First-principles data

alpha-ZnSO₄, under uniaxial strain of +0.8% in the [010] direction
functional: PET-OMAD-S+D3(BJ) (machine-learned potential)
average volume per atom: 11.2 Å3/atom
experiment: unstrained ZnSO4 (Pnma): volume = 11.55 Å³/atom (diffraction)

orthorhombic CrZn₂Ge₂ [Imm2, No. 44]
functional: PBEsol
net magnetization: 0.36 μB/atom